Nb2O5 (space group I4/mmm) was studied in PBEsol, where its lattice constant a equals 5.226 Å, its lattice constant c equals 9.606 Å, its density equals 3.365 g/cm³ and its mean distance to the nearest neighbour equals 1.904 Å. As measured, Nb2O5 (phase not stated) has a density of 4.548 g/cm³ (293 K). orthorhombic Sn$_{2}$ZrTiO$_{6}$ (space group Amm2) ((001) in-plane biaxial strain of -1.5%) was studied in r2SCAN, where its energy relative to the unstrained cell equals 5.582 meV/atom and its mean in-plane stress, positive in tension equals -4.141 GPa. orthorhombic In$_{4}$PAs$_{2}$Sb (space group Amm2) ([001]–[100] shear strain: +6.75%) was studied in PBEsol, where its mean distance to the nearest neighbour equals 2.611 Å, its shortest distance from As to its first shell of neighbours equals 2.612 Å and its longest distance from As to its first shell of neighbours equals 2.691 Å. Within PBEsol, orthorhombic barium titanate (BaTiO$_{3}$) (space group Amm2) is found to have a volume of 12.8 Å³ per atom. As measured, it has a volume of 12.87 Å³/atom (diffraction). monoclinic Sn$_{2}$S$_{3}$Te (space group C2) (at 1 GPa) was studied in r2SCAN, where its lattice constant a equals 11.79 Å, its lattice constant b equals 5.735 Å, its lattice constant c equals 5.916 Å, its density equals 4.271 g/cm³, its mean distance to the nearest neighbour equals 2.468 Å and its shortest distance from S to its first shell of neighbours equals 2.415 Å. orthorhombic SnSiO$_{4}$ (space group Cmmm) ((100) in-plane biaxial strain of +0.8%) was studied in LDA, where its theoretical smallest direct gap equals 2.285 eV. Within PBE, γ-magnesium hydride (space group Pbcn) ((001) in-plane biaxial strain of -1%) (remark: without LO-TO splitting) is found to have a highest zone-center phonon of 1478 cm⁻¹. Within LDA, tetragonal Ir$_{2}$Pd (space group I4/mmm) (-4.5% axial strain in the [001] direction) is found to have a lowest optical phonon at the zone centre (negative if imaginary) of 153.5 cm⁻¹. PtSb2 (space group Pa-3) (on the lattice of AuSb2) was studied in PBE, where its mean distance to the nearest neighbour equals 2.813 Å and its mean distance from the Pt site to its 6 nearest neighbours equals 2.813 Å. monoclinic Mo$_{4}$Se$_{7}$Te (space group Pm) (+4.5% equibiaxial strain in (001), other strain components zero) was studied in HSEsol, where its theoretical smallest direct gap equals 1.300 eV. Within PBE, tetragonal YPb$_{2}$TaO$_{6}$ (space group P4/mmm) (remark: doubtful) is found to have an electron effective mass of 0.35 electron masses. WSSe (space group Pm) (-2.4% biaxial strain in the (001) plane) was studied in HSE06@PBE, where its theoretical band gap equals 1.37 eV. Measurements on WSSe (P3m1) find an optical gap of 1.84 eV (film, 1 layer, photoluminescence band centre). orthorhombic MgCdSSe (space group Pmm2) was studied in PET-OMat-S (machine-learned potential), where its lowest optical phonon at the zone centre (negative if imaginary) equals 63.86 cm⁻¹. Within SevenNet-l3i5 (machine-learned potential), trigonal vanadium diselenide (VSe$_{2}$) (space group P$\bar{3}$m1) (remark: doubtful: it includes the strain energy of another functional's geometry) is found to have a formation energy of -0.64 eV per atom. trigonal Cu$_{2}$ScGaO$_{4}$ (space group P$\bar{3}$m1) was studied in PBEsol (remark: without LO-TO splitting), where its highest zone-center phonon equals 744 cm⁻¹. Within SCAN, rocksalt strontium telluride ((001) in-plane biaxial strain of +1.5%) (remark: doubtful) is found to have an electron effective mass of 0.37 electron masses. trigonal lanthanum oxyselenide (La$_{2}$O$_{2}$Se) (space group P$\bar{3}$m1) ((0001) in-plane biaxial strain of -1%) was studied in PBE, where its lattice constant a equals 4.057 Å, its lattice constant c equals 7.242 Å, its density equals 6.254 g/cm³, its mean distance to the nearest neighbour equals 2.569 Å, its shortest distance from La to its first shell of neighbours equals 2.427 Å and its longest distance from La to its first shell of neighbours equals 2.434 Å. When unstrained La2O2Se (P-3m1) is measured, a = 4.07, c = 7.124 Å (diffraction). 2H-copper aluminum oxide (space group P6$_{3}$/mmc) was studied in GW (G0W0 from PBE), where its theoretical smallest direct gap equals 3.435 eV. Within PBE, cubic nickel oxide (NiO) (space group Fm$\bar{3}$m) ((110) in-plane biaxial strain of +0.8%) (remark: not the ground state) is found to have a volume of 9.4 Å³ per atom. In experiments on unstrained NiO (Fm-3m), the volume is 9.11 Å³/atom (diffraction). trigonal CoPtPd (space group P3m1) was studied in PBEsol, where its magnetic moment equals 0.85 μB per atom. Within PBEsol, Hf3InN4 (space group Pm-3m) is found to have a volume of 11.8 Å³ per atom. A two-dimensional (2D) nanosheet of CAsH$_{6}$F was studied in r2SCAN (remark: doubtful), where its electron affinity equals 1.97 eV. Within r2SCAN+D3(BJ), TaMo3S8 (space group Pmm2) (-0.8% uniaxial strain along [001]) is found to have a longest distance from Ta to its first shell of neighbours of 2.437 Å and a mean transverse strain of 0.155 %. Within PBE, CuAu-ordered GaAlAs$_{2}$ (+2% equibiaxial strain in (001), other strain components zero) is found to have a lowest optical phonon at the zone centre (negative if imaginary) of 88.07 cm⁻¹. Within PBE, trigonal Al$_{4}$ZrC$_{4}$ (space group P$\bar{3}$m1) (-2% axial strain in the [1$\bar{1}$00] direction) is found to have a density of states within about 0.4 eV of the Fermi level of 0.118 states/eV per atom, an energy relative to the unstrained cell of 4.490 meV/atom and a uniaxial stress, positive in tension of -6.085 GPa. Within PET-OMat-S (machine-learned potential), orthorhombic HfSi$_{2}$CGe$_{2}$ (space group Imm2) (remark: without LO-TO splitting) is found to have a highest zone-center phonon of 716 cm⁻¹. rhombohedral CdZn$_{4}$S$_{3}$Se$_{2}$ (space group R3m) was studied in HSE06, where its theoretical band gap equals 2.38 eV. Within r2SCAN+D3(BJ), W4S3Se4Te (space group Cm) (-1.6% uniaxial strain along [010]) is found to have a lattice constant a of 26.85 Å, a lattice constant b of 3.224 Å, a lattice constant c of 5.682 Å, a density of 8.800 g/cm³, a mean distance to the nearest neighbour of 2.469 Å and a shortest distance from Te to its first shell of neighbours of 2.692 Å. Within PBEsol, tetragonal AlSc$_{2}$InN$_{4}$ (space group P4/mmm) is found to have a bulk modulus of 209 GPa. orthorhombic ZrTiGe$_{2}$ (space group Pmma) was studied in PBE, where its density of states within about 0.2 eV of the Fermi level equals 0.488 states/eV per atom. tetragonal PrTiO$_{2}$S (space group P4/mmm) was studied in MACE-MPA-0 (machine-learned potential) (remark: not the ground state), where its elastic constant C44 equals 18.20 GPa and its Poisson's ratio (Hill average) equals 0.354. rhombohedral In$_{2}$GaAlO$_{6}$ (space group R3) (+3% equibiaxial strain in (11$\bar{2}$0), other strain components zero) was studied in PBEsol, where its mean distance to the nearest neighbour equals 1.995 Å, its shortest distance from O to its first shell of neighbours equals 1.924 Å and its longest distance from O to its first shell of neighbours equals 2.363 Å.